DFT results

We ran PET-MAD-S 1.6 (machine-learned potential) on matlockite-type BaFI (-2.25% [110] uniaxial strain) (remark: doubtful: it relaxed to a cell whose proportions differ from the given one's by over 8%) and found that its atomic volume is 29.2 Å3/atom. When unstrained BaFI (P4/nmm) is measured, the volume is 28.74 Å³/atom (diffraction).
When Mo2TiHfCN3 (P3m1, no. 156) (+3.6% [1-100] uniaxial strain) is calculated with DFT (PBE), the calculated band gap is 0.00 eV.
We ran CHGNet 0.3.0 (machine-learned potential) on theta-Al2O3 (C2/m) (+1.6% biaxial strain in the (001) plane, other dimensions held) and found that its energy relative to the unstrained structure is 5.494 meV atom⁻¹ and its direction-averaged in-plane stress σ_ip (positive for tension) is 5.790 GPa.
When YScGa4N6 (yttrium scandium gallium nitride) (Cm, no. 8) ((100) biaxial strain, ε = +1.6%) is calculated with DFT (PBEsol), the m_e* is 0.42 mₑ.
We ran DFT (LDA) on nickel disilicide (Fm-3m, no. 225) and found that its DOS within ~0.2 eV of E_F is 0.288 states/eV per atom and its Fermi velocity averaged over the Fermi surface is 6.646 10⁵ m/s.
When Ni2Pd2GeSi3 (Pm, no. 6) is calculated with SevenNet-l3i5 (machine-learned potential), the lowest q = 0 optical phonon frequency ν_opt (minus sign if imaginary) is 77.08 1/cm.
We ran DFT (r2SCAN) on BaNi2As2 (barium nickel arsenide) (C2/m, no. 12) ((001) biaxial strain, ε = -1.6%) and found that its DOS within ~0.2 eV of E_F is 0.649 states/eV per atom.
When PbSb2Te4 (R-3m) (+4.5% biaxial strain in the (0001) plane) is calculated with r²SCAN+rVV10, the energy relative to the unstrained structure is 26.54 meV atom⁻¹ and the direction-averaged in-plane stress σ_ip (positive for tension) is 2.717 GPa.
When Ca3Fe2MnO8 (calcium iron manganese oxide) (P21, no. 4) is calculated with PBE+U, the formation energy is -2.49 eV per atom.
When SnMo3S8 (tin molybdenum sulfide) (Imm2, no. 44) is calculated with PBE+D3(BJ), the atomic volume is 18.5 Å3/atom.
When rock-salt CsF (Fm-3m) is calculated with PW91, the compression modulus is 25 GPa. In experiments on CsF (Fm-3m), the bulk modulus is 23.5 GPa (NaCl structure, 298 K, adiabatic).
When Ge3Si (R3m) (+2.4% biaxial strain in the (11-20) plane, other dimensions held) is calculated with GFN1-xTB (tight binding) (remark: without LO-TO splitting), the maximum zone-center phonon frequency (no LO-TO splitting) is 296 1/cm.
We ran HSE06@PBE on Al2Ga2PAs3 (Cm, no. 8) (+1% [100] uniaxial strain) and found that its calculated smallest valence-to-conduction band gap at the same k-point is 1.826 eV.
When Pb2SiGe3 (P3m1, no. 156) is calculated with DFT (PBEsol), the DOS within ~0.4 eV of E_F is 0.320 states/eV per atom.
We ran DFT (PBE) on WMoO6 (tungsten molybdenum oxide) (Cmm2, no. 35) (external pressure of 6 GPa) (remark: doubtful) and found that its hole effective mass m_h* harmonically averaged over directions is 1.782 mₑ.
When zinc indium selenide (Fd-3m, no. 227) is calculated with SevenNet-l3i5 (machine-learned potential), the atomic volume is 25.8 Å3/atom. Measurements on ZnIn2Se4 (I-4) find a volume of 26.60 Å³/atom (diffraction).